MgZnO2 [P4/mmm] / rSCAN / theoretical band gap 2.2 eV; vs measured: Mg0.5Zn0.5O (alloy): band gap 4.5 eV (film, metastable solid solution)
(11-20) VGe2Sb surface [R3m], film thickness 5.5 Å / PBEsol / ⟨d_NN⟩ 2.511 Å / extent of the slab's atomic coordinates along the surface normal 4.429 Å / shortest interatomic distance 2.258 Å
ordered Sn0.125Si0.875 [Pm] / TPSS / theoretical band gap 0.0 eV
ZrSiC2 [P6_3mc] / SevenNet-0 (machine-learned potential) / Voigt–Reuss–Hill shear modulus 61.59 GPa / Young's modulus (Voigt–Reuss–Hill average) 166.2 GPa / elastic stiffness constant C11 287.9 GPa / elastic stiffness constant C12 141.6 GPa / elastic stiffness constant C13 119.0 GPa / elastic stiffness constant C33 313.2 GPa
CsI [Fm-3m], (110) surface, 8.1 Å film / PET-OMAD-S (machine-learned potential) / surface energy per unit area 0.1 J m-2
(100) GaAlTeO6 surface [P-42_1m], film thickness 4.6 Å / HSE06@PBE / theoretical minimum vertical band gap 3.557 eV
CoPt2Si6 [Immm] / r2SCAN (remark: doubtful: it includes the strain energy of another functional's geometry) / formation energy from the elements -0.5 eV atom⁻¹
K2SeBr6 [I4/mmm] / r2SCAN+rVV10 / atomic volume 31 A^3/atom; vs measured: K2SeBr6 (Fm-3m): volume 30.91 Å³/atom (diffraction)
Al2Ga2TeSeS2, sheet / r2SCAN (remark: doubtful) / electron affinity (EA) 4.0 eV
orthorhombic PdS2, sheet, 1-layer slab / rVV10 / ionization potential (IP) 5.7 eV
hafnium zirconium titanium nitride HfZrTiN3 [C2] / PBEsol / N(E) within ~0.4 eV of E_F 0.390 states/eV per atom
zirconium tungsten carbide ZrWC2 [P-6m2], (11-20) face, film thickness 9.1 Å / PBEsol / N(E) within ~0.2 eV of E_F 0.617 states/eV per atom
VW2Si6 [C2/m] / AM05 / N(E) within ~0.4 eV of E_F 0.275 states/eV per atom
aluminum arsenide AlAs [C2/m] / PET-OMAD-S (machine-learned potential) / atomic volume 24 A^3/atom; vs measured: AlAs (F-43m): volume 22.67 Å³/atom (diffraction)
delafossite PtCoO2 / PBEsol (remark: doubtful) / mean Fermi speed 5.871 10⁵ m/s
(110) body-centered cubic Li surface, film thickness 7.3 Å / r2SCAN / N(E) within ~0.2 eV of E_F 0.483 states/eV per atom